DFT results

## B2 FeAl, -1% biaxial strain in the (110) plane
MEAM (force field) results
average volume per atom: 12.3 Å^3/atom
measured: unstrained FeAl (Pm-3m): volume 12.32 Å³/atom (diffraction)

## CSi$_9$ [Cm, no. 8]
GFN1-xTB (tight binding) results
average volume per atom: 19.4 Å^3/atom

## PtPdNi$_2$Si$_4$ [Pm, no. 6], +0.75% uniaxial strain along [010]
RPBE results
average volume per atom: 14.1 Å^3/atom

## Cd$_5$ZnSSe$_5$ [Pm, no. 6], +1.2% uniaxial strain along [010]
PBE results
average volume per atom: 28.2 Å^3/atom

## TaAg [Cmmm, no. 65]
PBE results
average volume per atom: 17.8 Å^3/atom

## ScCo$_3$P$_2$ [P6/mmm, no. 191]
PET-OMat-S (machine-learned potential) results
average volume per atom: 12.5 Å^3/atom

## ScGa2BN4 [P3m1]
r2SCAN results
average volume per atom: 10.8 Å^3/atom

## SrRuO$_3$ [Imma, no. 74]
r2SCAN results
average volume per atom: 12.1 Å^3/atom
measured: SrRuO3 (Pnma): volume 12.08 Å³/atom (diffraction)